HSE03 run on ScAlN2 (P4/nmm) finished: theoretical energy band gap = 1.1 eV
GW (G₀W₀@PBEsol) run on w-BN (P63mc), +0.75% shear strain between [11-20] and [0001] finished: theoretical energy band gap = 6.7 eV; vs experiment: unstrained BN (hexagonal, P63/mmc): band gap = 5.9 eV
HSE06@PBE run on PbAs2O6 (P-31m) finished: theoretical energy band gap = 3.4 eV
GGA-PBEsol run on cubic BAs, P = 12 GPa finished: theoretical energy band gap = 1.0 eV; vs experiment: BAs (zincblende, F-43m) at ambient pressure: band gap = 1.83 eV (single crystal, UV-Vis transmission)
GGA-PBE run on wurtzite BP (P63mc), (11-20) biaxial strain, ε∥ = +2.4%, ε⊥ = 0 finished: theoretical energy band gap = 1.1 eV; vs experiment: unstrained BP (zinc blende, F-43m): band gap = 2.0 eV
HSE06@PBE run on SnSiO4 (I-4), -3.6% uniaxial strain along [001], other dimensions held finished: theoretical energy band gap = 5.1 eV
GW (G₀W₀@PBEsol) run on 3C-GaP, (001)-plane biaxial strain: +0.5% finished: theoretical energy band gap = 2.0 eV; vs experiment: unstrained GaP (cubic, F-43m): band gap = 2.26 eV (300 K)
GGA-PBE run on sellaite (MgF2) finished: theoretical energy band gap = 6.9 eV; vs experiment: band gap = 12.4 eV (reflectance)
DFT-LDA run on In2AlAs3 (I-4m2) finished: theoretical energy band gap = 0.3 eV
optB88-vdW run on TiS (P-6m2) finished: theoretical energy band gap = 0.0 eV
GGA-PBE run on ScInN2 (P-4m2), uniaxially strained by +1.2% along [001] finished: theoretical energy band gap = 1.2 eV
DFT-LDA run on BaBe2N2 (I4/mcm) finished: theoretical energy band gap = 1.2 eV
HSE run on LiGaSi (F-43m), cell parameters taken from LiAlSi finished: theoretical energy band gap = 0.6 eV
r2SCAN+rVV10 run on MgCdSe2 (R-3m) finished: theoretical energy band gap = 1.1 eV
GW (G₀W₀@PBE) run on ScCuS2 (P3m1), uniaxially strained by +1.6% along [0001] finished: theoretical energy band gap = 1.7 eV; vs experiment: unstrained ScCuS2 (P3m1): band gap = 1.8 eV (optical absorption)
HSE06@PBE run on GeSiC2 (R3m) finished: theoretical energy band gap = 1.1 eV